Benchmark for LiBeH3 (Pnma)

Volume. Calculations give 6.17 Å³/atom with DFT (r2SCAN) and 6.23 Å³/atom with DFT (PBE). Measurements give 6.30 Å³/atom (diffraction).